Formula, Symmetry, Case, Theory, Result, measured
Hg2Cd2Cl3I5, Pmm2, -, PBE+D3(BJ), computed max. energy gap near EF 1.200 eV; computed energy gap between occupied and unoccupied states 1.200 eV, -
SnS2, I-42d, "neutral S monovacancy, simulation box of 30 atoms", HSE06@PBE, computed max. energy gap near EF 2.485 eV; computed energy gap between occupied and unoccupied states 2.485 eV, "undoped SnS2 (2H, P-3m1): band gap 2.2 eV (indirect)"
Sc2MnSe4, I41/amd, "Zn substituting for Mn, 1 in 4", B3LYP, computed max. energy gap near EF 1.755 eV; computed energy gap between occupied and unoccupied states 1.755 eV; total spin moment ms of the cell 15 μB; largest on-site spin moment 4.406 μB, -
AlInPSb, R3m, -, B3LYP, computed max. energy gap near EF 1.375 eV; computed energy gap between occupied and unoccupied states 1.375 eV, -
alpha-cristobalite SiO2, P43212, -, HSE06@PBE, computed max. energy gap near EF 7.406 eV; computed energy gap between occupied and unoccupied states 7.406 eV, SiO2 (phase not stated): band gap 8.95 eV
InGaSSe, P-6m2, "neutral Se vacancy, 32-atom cell", HSE06@PBE, computed max. energy gap near EF 1.046 eV; computed energy gap between occupied and unoccupied states 1.046 eV, -
In2TeSe, P1, "S substituting for Se (site 3 of 4), 1 in 8", PBE+D3(BJ), computed max. energy gap near EF 0.461 eV; computed energy gap between occupied and unoccupied states 0.461 eV, -
NbTaLu2O8, P2, "neutral Lu monovacancy (site 1 of 2), simulation box of 24 atoms", HSE06, computed max. energy gap near EF 2.564 eV; computed energy gap between occupied and unoccupied states 1.632 eV; total spin moment ms of the cell 3 μB; largest on-site spin moment 0.548 μB, -
Ga4PN3, P-43m, "neutral N-on-P antisite, 64-atom cell", HSE06, computed max. energy gap near EF 0.945 eV; computed energy gap between occupied and unoccupied states 0.945 eV, -
trigonal SbI3, -, "Ge substituting for Sb, 1-in-8 doping, with -0.5% equibiaxial strain parallel to (0001)", PBEsol+D3, computed max. energy gap near EF 1.918 eV; computed energy gap between occupied and unoccupied states 0.059 eV, "undoped SbI3 (R-3): band gap 2.1 eV (single crystal, 295 K, optical absorption)"
Ge3Si7, Cm, "B substituting for Si (site 6 of 7), 1/21 substitution", LDA, computed max. energy gap near EF 0.469 eV; computed energy gap between occupied and unoccupied states 0.000 eV, "Si0.7Ge0.3 (alloy, amorphous): optical gap 1.55 eV (film, hydrogenated (a-Si1-xGex:H), glow discharge)"
θ-Al2O3, C2/m, -, PBE0@PBE, computed max. energy gap near EF 7.313 eV; computed energy gap between occupied and unoccupied states 7.313 eV, band gap 7.4 eV (θ)
ZnN4H8Br2, C2/m, -, PBEsol, computed max. energy gap near EF 4.253 eV; computed energy gap between occupied and unoccupied states 4.253 eV, -
AsPN2F4, Cm, -, HSE06@PBE, computed max. energy gap near EF 5.457 eV; computed energy gap between occupied and unoccupied states 5.457 eV, -
cristobalite-type BPO4, -, "neutral B monovacancy, simulation box of 30 atoms", HSE03, computed max. energy gap near EF 5.946 eV; computed energy gap between occupied and unoccupied states 1.255 eV; total spin moment ms of the cell 3 μB; largest on-site spin moment 0.549 μB, -
Zn3HgS4, P-4m2, "neutral Zn monovacancy (site 1 of 2), (001) biaxial strain ε = +1.2% (indexed on the ordered crystal's axes), 32 atoms per cell", r2SCAN+D4, computed max. energy gap near EF 1.619 eV; computed energy gap between occupied and unoccupied states 0.000 eV, -